Computed values

formula & space group & system & experimental value & method & remark & result \\
\hline
CuAlSTe & Cc & (010) surface, 7.9 Å film & - & N12 & doubtful: it includes the strain energy of another functional's geometry & E$_{surf}$ 0.3 J m-2 \\
TaNbIn & I4mm & point defect V$_\text{In}$[0], 27-atom cell, from the pure elements & - & DFT (PBEsol) & - & E$_{form}$ 3.3 eV \\
Sr$_4$Te$_3$ & R-3m & - & - & hybrid DFT (HSE06) & - & calculated VBM–CBM gap 0.0 eV \\
ZrCo$_2$P$_2$ & - & film with its surfaces parallel to the (100) planes, about 7 Å thick (on the ordered crystal's own axes), with Mn for the outermost Co & - & DFT (r2SCAN) & doubtful & work function φ 4.4 eV \\
ordered GeS$_{0.5}$Te$_{0.5}$ & Cc & point defect Li$_\text{i}$[0], 32-atom cell & - & DFT (PBEsol) & - & greatest distance moved by any host atom 0.443 Å \\
In3Al2Ga2P2As5 & Cm & - & - & hybrid DFT (HSE06) & - & bulk modulus K 70 GPa \\
BeP$_2$ & P2$_1$/c & - & - & DFT (PBEsol) & - & E$_{form}$ -0.3 eV per atom \\
hexagonal Ti$_3$Sn & - & - & - & DFT-LDA & - & N(E) within ~0.4 eV of E$_F$ 1.267 states/eV per atom \\
Ca$_4$CoNi$_3$O$_4$ & Fmmm & - & - & hybrid DFT (HSE06) & doubtful: it includes the strain energy of another functional's geometry & formation energy referenced to the P42/mmc phases of CaNiO and CaCoO -4.458 meV per atom \\
wolframite-type MgMoO4 & P2/c & - & MgMoO4 (C2/m): optical gap = 4.97 eV (the energy at which the edge's Urbach tails converge, from 100 to 500 K, by optical absorption, on a single crystal) & DFT (PBEsol) & - & calculated largest energy gap near the Fermi level 2.554 eV; calculated HOMO-LUMO gap 2.554 eV \\
CoNi$_2$Al$_2$ & - & film with its surfaces parallel to the (001) planes, about 7 Å thick (on the ordered crystal's own axes), with Pt for the outermost Ni & - & PBEsol+SOC & - & N(E) within ~0.2 eV of E$_F$ 0.398 states/eV per atom \\
Mg$_4$Pt$_2$Ag & R-3m & point defect V$_\text{Ag}$[0], 28-atom cell, from the pure elements & - & hybrid DFT (HSE06) & doubtful: it includes the strain energy of another functional's geometry & E$_{form}$ 0.7 eV \\
CsRbAuP & Amm2 & point defect S$_\text{P}$ (6-fold site), 1 in 8 & - & DFT (PBEsol) & - & calculated largest energy gap near the Fermi level 0.603 eV; calculated HOMO-LUMO gap 0.000 eV \\
CrAl$_3$ & I4/mmm & point defect W$_\text{Cr}$, 1 in 8 & - & hybrid DFT (HSE06) & - & substitution energy E$_{sub}$ 0.1 eV \\
RbAu$_2$AsS$_4$ & I222 & (100)-oriented surface, 9.3 Å film & - & hybrid DFT (HSE06) & - & E$_{surf}$ 0.2 J m-2 \\
La$_2$NiGa$_{10}$ & I4/mmm & (101)-oriented surface, 8.5 Å film & - & PET-OMat-S (machine-learned potential) & - & E$_{surf}$ 0.8 J m-2 \\
CoV & - & (110) film, about 10 Å thick, with Cu for the outermost Co & - & DFT (r2SCAN) & - & N(E) within ~0.2 eV of E$_F$ 0.665 states/eV per atom; spin polarisation in the vicinity of the Fermi level 51.99 %; largest local spin magnetic moment μ$_{spin}$ 1.799 μB \\
SmCd$_2$ & - & film with its surfaces parallel to the (10-10) planes, about 9 Å thick & - & DFT (r2SCAN) & - & calculated VBM–CBM gap 0.0 eV \\
Sr$_3$Ga$_4$ & Immm & (010)-oriented surface, 11.8 Å film & - & DFT (r2SCAN) & - & work function φ 3.3 eV \\
Sc$_3$GeN & P4/mbm & (100)-oriented surface, 12.2 Å film & - & r²SCAN+SOC & - & N(E) within ~0.2 eV of E$_F$ 0.886 states/eV per atom \\
BaCu$_2$P$_2$ & P4/nmm & point defect H$_\text{i}$[0], 30-atom cell & - & DFT (r2SCAN) & - & N(E) within ~0.4 eV of E$_F$ 0.301 states/eV per atom \\
LaNi$_9$In$_2$ & P4/mbm & (100)-oriented surface, 8.2 Å film & - & hybrid DFT (HSE06) & doubtful & work function φ 4.0 eV \\
ZrMo$_3$S$_7$Cl & P1 & far pair & - & DFT-LDA & - & N(E) within ~0.4 eV of E$_F$ 0.392 states/eV per atom \\
Cd$_2$ZnS$_2$Se & R3 & point defect I$_\text{Se}$ (next to 4 Cd), 1 in 4 & - & hybrid DFT (HSE06) & - & calculated largest energy gap near the Fermi level 1.586 eV; calculated HOMO-LUMO gap 0.000 eV \\
Fe$_2$Pt$_2$PdMn$_2$Ni & C2/m & - & - & PET-OMat-S (machine-learned potential) & - & mean atomic volume 14 Å³ per atom \\
Zr2TiVC4 & R3m & W substituting for V, 1 in 4 & - & MGGAC & - & N(E) within ~0.4 eV of E$_F$ 0.250 states/eV per atom \\
SrTiO$_3$ & R-3 & (11-20)-oriented surface, 5.4 Å film & SrTiO3 (cubic perovskite, Pm-3m): ionisation energy = 7.5 eV ((001) face, photoelectron spectroscopy) & DFT (r2SCAN) & - & ionisation energy 6.0 eV \\
mullite-type Bi$_2$Al$_4$O$_9$ & - & point defect Se$_\text{O}$ (site 2 of 4), 1 in 18 & - & SG4 & - & calculated largest energy gap near the Fermi level 1.886 eV; calculated HOMO-LUMO gap 1.886 eV \\
Pb$_8$Te & - & film with its surfaces parallel to the (001) planes, about 10 Å thick, with Sr for the outermost Pb & - & DFT (r2SCAN) & doubtful & N(E) within ~0.2 eV of E$_F$ 0.674 states/eV per atom \\
Ti$_5$Rh$_4$Pd & P4/mmm & - & - & DFT (PBEsol) & - & N(E) within ~0.4 eV of E$_F$ 1.144 states/eV per atom \\
WMoC2 & Imm2 & Se substituting for C (next to 4 Mo and 2 W), 1 in 16 & - & rev-vdW-DF2 & - & N(E) within ~0.4 eV of E$_F$ 0.189 states/eV per atom \\
MgScS$_2$ & R-3m & (11-20)-oriented surface, 5.4 Å film & - & WC & doubtful: it includes the strain energy of another functional's geometry & E$_{surf}$ 1.2 J m-2 \\